trigonal V6C5: calculated and measured properties

Volume. In the lab it is 9.79 Å³/atom (diffraction). Calculations give 9.49 Å³/atom with GGA-PBEsol and 9.7 Å³/atom with r2SCAN meta-GGA.